Computed values

formula, space group, system, functional, remark, result, observed
PdAg2F6, P-31m, -, PBEsol+DMFT, -, largest lasting moment of a d shell in the paramagnet 0.131 μB; largest instantaneous moment of a d shell 1.196 μB, -
2H-tungsten disulfide, -, (0001)-plane biaxial strain: +1%, r2SCAN+D3(BJ), -, volume 18.3 Å³/atom, unstrained WS2 (P63/mmc): volume 17.68 Å³/atom (diffraction)
C₆NbTi₅, "P3̄m1, trigonal", -, DFT (PBEsol), -, resistivity at 300 K 24.0 μΩ cm, -
NiRuSc₂, "Fm3̄m, cubic", -, PET-OMAD-S (machine-learned potential), -, shear modulus (Hill average) 50.29 GPa; Young's modulus (Hill average) 133.4 GPa; elastic constant C11 182.6 GPa; elastic constant C12 101.1 GPa; elastic constant C44 57.89 GPa; Poisson's ratio (Hill average) 0.327, -
SrCu2Ga3, P6/mmm, -, r2SCAN meta-GGA, -, density 6.688 g/cm³; mean distance to the nearest neighbour 2.672 Å; lattice constant a 5.463 Å; lattice constant c 4.072 Å; mean distance from the Cu site to its 6 nearest neighbours 2.575 Å, -
Ti4MgC2P, P-6m2, -, DFT (PBEsol), -, formation energy -0.80 eV/atom, -
Nb₅Sn, "Cmmm, orthorhombic", -, PET-OMAD-S (machine-learned potential), -, formation energy -0.11 eV/atom, -
AlFe₂, "P3̄m1, trigonal", -, HSE06 hybrid DFT, -, volume 12.8 Å³/atom, -
MgV₂O₆ (magnesium metavanadate), "C2/m, monoclinic", pressurized to 8 GPa, r2SCAN meta-GGA, -, density 3.991 g/cm³; mean distance to the nearest neighbour 1.739 Å; shortest distance from V to its first shell of neighbours 1.671 Å; longest distance from V to its first shell of neighbours 2.111 Å; change in volume -20.72 %, -
BaWS4, I41/amd, -, DFT (PBEsol), -, static dielectric constant 9.2, -
tetragonal strontium tungstate, -, -, PBE0, -, calculated band gap 6.71 eV, -
Co₂Cu₅Ni, "P2/m, monoclinic", -, EAM (force field), -, bulk modulus 130 GPa, -
CdMg₂S₃SeZn, "Cm, monoclinic", -, r2SCAN meta-GGA, -, static dielectric constant 7.7, -
AsGaInP, "P222₁, orthorhombic", -, HSE06 hybrid DFT, -, calculated band gap 1.14 eV, -
WSi₂ (tungsten disilicide), "Fddd, orthorhombic", -, DFT (PBEsol), -, volume 13.3 Å³/atom, WSi2 (I4/mmm): volume 13.48 Å³/atom (diffraction)
tetragonal yttrium disilicide, -, -, r2SCAN-L, -, volume 19.1 Å³/atom, YSi2 (P6/mmm): volume 17.53 Å³/atom (diffraction)
Al₄As₂PSb, "I4̄2m, tetragonal", -, rMGGAC, -, hole mass (harmonic mean over directions) 0.400 m_e, -
Sr2Ca2Sb2S, I4/mmm, -, HSE06 hybrid DFT, -, lowest optical phonon at the zone centre (negative if imaginary) 47.17 cm⁻¹, -
Cu₃O₆Sc₂Y, "C2/m, monoclinic", -, HSE06 hybrid DFT, -, formation energy -2.53 eV/atom, -
Sn₂TiV₅, "P4̄m2, tetragonal", -, optB88-vdW, -, density of states within about 0.2 eV of the Fermi level 1.634 states/eV per atom, -
SrInB2O6, R-3, -, MACE-MPA-0 (machine-learned potential), without LO-TO splitting, highest zone-center phonon 1073 cm-1, -
InAl3N4, Amm2, +1.5% biaxial strain in the (001) plane, DFT (PBEsol), without LO-TO splitting, highest zone-center phonon 724 cm-1, -
Al₄Mo₃Rh, "Cmmm, orthorhombic", -, DFT (PBEsol), -, formation energy -0.30 eV/atom, -
GaLuNi, "P6̄m2, hexagonal", fixed LaNiGa cell, AM05, -, magnetic moment 0.00 μB/atom, -
TaGe, I41/amd, -, DFT (PBEsol), -, volume 16.3 Å³/atom, -
GaKSi, "P6₃/mmc, hexagonal", -, r2SCAN meta-GGA, without LO-TO splitting, highest zone-center phonon 381 cm-1, -
GeSc₃Se₂, "Immm, orthorhombic", -, HSE06 hybrid DFT, without LO-TO splitting, highest zone-center phonon 262 cm-1, -
AsIn₂N, "R3m, rhombohedral", -, v2-sregTM, -, density of states within about 0.2 eV of the Fermi level 0.170 states/eV per atom; mean Fermi velocity 3.623 10⁵ m/s, -
Ag5Al, P4/mmm, at 3 GPa, EAM (force field), -, volume 16.5 Å³/atom, -
CGeHfZr, "P6̄m2, hexagonal", -, HSE06 hybrid DFT, -, volume 16.1 Å³/atom, -
1T-niobium diselenide, -, uniaxially strained by -0.75% along [11̄00], HSE06+D3(BJ), without LO-TO splitting, highest zone-center phonon 337 cm-1, -
W5Pt, Cmmm, -, MACE-MPA-0 (machine-learned potential), -, formation energy 0.10 eV/atom, -